With rev-vdW-DF2, we obtain for alpha-stannous selenide (ε_biax = -1.2% in the (100) plane) (remark: doubtful) a m_e* of 0.19 m0.
Calculations on RbBe2BO3F2 (R32) (at 5 GPa) with r2SCAN yield a computed smallest valence-to-conduction band gap at the same k-point of 7.702 eV. In the lab, RbBe2BO3F2 (R32) at ambient pressure shows an optical gap of 8.18 eV (UV absorption edge).
Calculations on ZnF2 (zinc(II) fluoride) (Fm-3m) with LDA+U (remark: doubtful: the cell is unstable against strain in DFT) yield a stiffness matrix element C11 of 335.6 GPa, a stiffness matrix element C12 of 70.32 GPa and a stiffness matrix element C44 of -0.73 GPa.
With PBEsol, we obtain for RbLiS (P4/nmm) a ρ of 3.019 g/cm^3, a ⟨d_NN⟩ of 2.776 Å, a unit-cell parameter a of 4.363 Å, a length of lattice vector c of 7.192 Å and a mean Li-site bond distance (CN = 4) of 2.525 Å. Experiment gives it a = 4.424 Å (X-ray diffraction).
Calculations on NiAl2B6 (R-3m) with r2SCAN yield a formation energy of 0.00 eV atom⁻¹.
Calculations on LuIn3O6 (R3) with WC yield a m_e* of 0.21 m0.
Calculations on Li2VO3 (Cc) (spins alternating (100) planes) with PBE yield a ρ of 3.658 g/cm^3 and a ⟨d_NN⟩ of 1.946 Å.
With HSE06, we obtain for 2H-gallium monoarsenide a computed smallest valence-to-conduction band gap at the same k-point of 1.317 eV. In experiments on GaAs (zincblende, F-43m), the band gap is 1.42 eV (300 K, spectroscopic ellipsometry).
With r²SCAN+D3(BJ), we obtain for a two-dimensional (2D) nanosheet of Bi2InSbTe6 (remark: doubtful) an ionization potential (IP) of 5.30 eV.
Calculations on Mg2CdBiCl3 (P4/mmm) with PET-OMAD-S (machine-learned potential) yield a stiffness matrix element C44 of 18.62 GPa.
Calculations on LiCaAlF6 (lithium calcium aluminium fluoride) (P-31m) with PBEsol yield a formation energy of -3.28 eV atom⁻¹.
With PBEsol, we obtain for GeSi4C5 (Cm) a formation energy of 0.32 eV atom⁻¹.